Simulation summary

- orthorhombic strontium magnesium fluoride [Cmc21, #36], (001)-plane biaxial strain: -2%: PBE+D4 CBM effective mass 0.54 m_0
- Ga5AlP6 [Cm], -1% biaxial strain in the (001) plane: DFT-PBEsol V/N 20 Å³/atom
- trigonal Co7MgO8 [P3m1, #156]: DFT-PBE (remark: not the ground state) lattice constant a 3.238 Å, lattice constant c 20.86 Å, density ρ 4.951 g/cm3, mean nearest-neighbour distance 1.967 Å, minimum first-shell distance around Co 1.959 Å, largest Co–ligand distance in the first coordination shell 2.000 Å
- rhombohedral SbB5N6 [R32, #155]: GFN1-xTB (tight binding) lowest optical-branch frequency at the BZ center (negative for an imaginary mode) -599.2 cm⁻¹
- monoclinic CdMg2O3 [C2/m, #12], (100)-plane biaxial strain: -0.75%: DFT-PBEsol largest Cd–ligand distance in the first coordination shell 2.346 Å, strain perpendicular to the (100) plane 0.647 %
- orthorhombic Al3Ru [Cmmm, #65], in the unit cell of AgAl3: DFT-PBEsol magnetic moment per atom 0.1 μB per atom
- PbZrO3 [P4mm], -1.5% biaxial strain in the (100) plane: CHGNet 0.3.0 (machine-learned potential) strain-induced change in total energy 4.003 meV/atom, half-trace of the in-plane stress tensor (compression negative) -2.854 GPa
- TiMoSe4, 2D form, in the unit cell of HfTiSe4: AM05 mean density of states in a window of roughly ±0.2 eV centred on E_F 0.751 states/eV per atom, degree of spin polarisation around E_F -1.14 %, maximum spin magnetic moment on a single atom 0.177 Bohr magnetons
- tetragonal V2HfH4 [I41/a, #88], (100)-plane biaxial strain: -1%: DFT-PBE V/N 8 Å³/atom
- tetragonal ScAlN2 [P4/mmm, #123]: rev-vdW-DF2 formation energy from the elements -1.7 eV per atom
- ZrHf3Si4 [Pm]: DFT-r2SCAN calculated electronic band gap 0.0 eV
- rocksalt lead telluride [Fm-3m, #225]: DFT-r2SCAN V/N 35 Å³/atom; vs lab value: volume 33.73 Å³/atom (diffraction)